Computed values

Ge<sub>2</sub>InNbO<sub>6</sub> (space group Amm2, #38) | DFT-PBE | formation energy: -1.73 eV per atom
YBr<sub>3</sub> (space group Pm-3m, #221) | DFT-PBE | shear modulus (Hill average): 14.08 GPa | Young's modulus (Hill average): 36.44 GPa | elastic constant C11: 76.10 GPa | elastic constant C12: 6.14 GPa | elastic constant C44: 6.83 GPa
AsI<sub>3</sub> (space group R-3, #148), uniaxial strain ε = -0.8% along [1-100] | r2SCAN+D3(BJ) (remark: doubtful) | hole mass (harmonic mean over directions): 1.262 m_e
AuCuSn<sub>2</sub> (space group P-3m1, #164) | PBEsol+D3(BJ) (remark: doubtful: it includes the strain energy of another functional's geometry) | formation energy: -0.15 eV per atom
InCu<sub>2</sub>AuSn<sub>2</sub> (space group I4mm, #107), using the AgCu<sub>2</sub>AuSn<sub>2</sub> cell parameters | WC | density of states within about 0.2 eV of the Fermi level: 0.318 states/eV per atom
Nb<sub>3</sub>MoSe<sub>8</sub> (space group Pmm2, #25), (010)-plane biaxial strain: +3%, cell clamped out of plane | rev-vdW-DF2 | mean in-plane stress, positive in tension: 5.010 GPa
SnGeO<sub>4</sub> (space group I-4m2, #119) | DFT-PBE | computed band gap: 1.00 eV
KZrPBr<sub>2</sub> (space group P-6m2, #187) | PET-MAD-S 1.6 (machine-learned potential) | shear modulus (Hill average): 11.64 GPa | Young's modulus (Hill average): 31.80 GPa | elastic constant C11: 62.32 GPa | elastic constant C12: 54.55 GPa | elastic constant C13: 15.64 GPa | elastic constant C33: 66.30 GPa
B3As2Sb (space group P3m1), -2.4% uniaxial strain along [0001] | DFT-PBEsol (remark: without LO-TO splitting) | highest zone-center phonon: 722 cm⁻¹
Cd<sub>3</sub>Br<sub>4</sub>Cl<sub>2</sub> (space group P-1, #2) | r2SCAN+D3(BJ) (remark: doubtful) | hole mass (harmonic mean over directions): 1.220 m_e
Pd<sub>2</sub>Au<sub>3</sub>Ag (space group C2/m, #12), +1% (001) biaxial strain | DFT-PBEsol | density of states within about 0.2 eV of the Fermi level: 0.344 states/eV per atom | mean in-plane stress, positive in tension: 2.288 GPa
rhombohedral BiFeO<sub>3</sub>, -2% (10-10) biaxial strain | DFT-PBE (remark: not the ground state) | computed band gap: 0.00 eV
PtSi (space group P63mc) | DFT (LDA) (remark: doubtful) | density of states within about 0.2 eV of the Fermi level: 0.320 states/eV per atom | mean Fermi velocity: 9.444 10⁵ m/s
SiO2 (space group P6222), +1.5% uniaxial strain along [1-100] | non-SCC DFTB (tight binding) | energy relative to the unstrained cell: 1.133 meV/atom | uniaxial stress, positive in tension: 1.891 GPa
SnGeC<sub>2</sub> (space group Cm, #8), (001)-plane biaxial strain: +1%, cell clamped out of plane | rev-vdW-DF2 | electron effective mass: 0.22 electron masses
CdAl (space group Pm-3m) | DFT-PBE (remark: doubtful) | mean Fermi velocity: 15.36 10⁵ m/s
PtCu<sub>3</sub>As<sub>2</sub> (space group P-4m2, #115) | MACE-MPA-0 (machine-learned potential) (remark: without LO-TO splitting) | highest zone-center phonon: 202 cm⁻¹
KLiTa<sub>2</sub>O<sub>6</sub> (space group R3, #146) | DFT (LDA) | electron effective mass: 0.91 electron masses
YIn2N3 (space group Immm) | DFT-PBE | lowest optical phonon at the zone centre (negative if imaginary): 116.9 cm⁻¹
ZnCl2 (space group R-3m) | rev-vdW-DF2 (remark: without LO-TO splitting) | highest zone-center phonon: 251 cm⁻¹
KSrNbTaO<sub>6</sub> (space group F-43m, #216) | AM05 | density of states within about 0.2 eV of the Fermi level: 0.170 states/eV per atom
chalcopyrite MgSiN<sub>2</sub> | DFT (LDA) | hole mass (harmonic mean over directions): 1.447 m_e | shear modulus (Hill average): 96.03 GPa | Young's modulus (Hill average): 244.3 GPa | elastic constant C11: 325.4 GPa | elastic constant C12: 89.33 GPa; vs expt.: MgSiN2 (Pna21): shear modulus 113 GPa (powder), Young's modulus 281 GPa (powder)
Pb<sub>2</sub>Sn<sub>2</sub>N<sub>3</sub>F<sub>3</sub> (space group Pmmm, #47) | DFT-r2SCAN | volume: 14.6 Å³ per atom
InGaSe<sub>2</sub> (space group P-6m2, #187) | DFT (LDA) | volume: 25.6 Å³ per atom
NbReS<sub>4</sub>, two-dimensional structure | DFT-PBE | lattice constant a: 3.209 Å | lattice constant b: 5.562 Å | mean distance to the nearest neighbour: 2.411 Å | height between the outermost atoms: 3.196 Å | shortest distance from Nb to its first shell of neighbours: 2.450 Å | longest distance from Nb to its first shell of neighbours: 2.464 Å
bcc In | DFT-PBE | volume: 27.9 Å³ per atom; vs expt.: In (I4/mmm): volume 25.49 Å³/atom (diffraction)
GaNi3 (space group Pm-3m) | DFT-PBEsol | elastic constant C12: 179.0 GPa | elastic constant C44: 129.2 GPa | largest spin moment on one atom: 0.283 μB | Poisson's ratio (Hill average): 0.320 | longitudinal speed of sound in a polycrystal: 5.929 km/s | transverse speed of sound in a polycrystal: 3.049 km/s; vs expt.: C12 123.2 GPa (rectangular parallelepiped resonance), C44 107.5 GPa (rectangular parallelepiped resonance)
HfZr<sub>2</sub>TiO<sub>8</sub> (space group P-42m, #111) | DFT-PBE | lowest optical phonon at the zone centre (negative if imaginary): 105.2 cm⁻¹ | mean electronic relative permittivity: 5.693
rock-salt SnTe (space group Fm-3m, #225) | PW91 | bulk modulus: 41 GPa; vs expt.: bulk modulus 42 GPa (NaCl type, mean cation polyhedral modulus, equals crystal's by symmetry)
BiWVO<sub>6</sub> (space group C2/m, #12) | PBE+U | volume: 13.7 Å³ per atom
Hf<sub>2</sub>IrAgSn<sub>2</sub> (space group R3m, #160), uniaxial strain ε = +1.6% along [1-100] | HSE06@PBE | computed smallest direct gap: 1.675 eV
GeBiInTe<sub>4</sub> (space group I-4m2, #119) | AM05 | density of states within about 0.2 eV of the Fermi level: 0.375 states/eV per atom